Compound	Space group	System	experiment	Functional	Theoretical smallest valence-to-conduction band gap at the same k-point [eV]
quartz-type BeF2	P3121	-	-	WC	8.671
Zn6SSe5	P3m1	-	-	HSE06@PBE	2.442
SnO	Pmn21	biaxially strained by +1% in the (010) plane, cell otherwise fixed	unstrained SnO (P4/nmm): smallest direct gap 2.5 eV	LAK	2.387
KF	Fm-3m	-	band gap 10.9 eV	GW (G0W0 from PBE)	9.780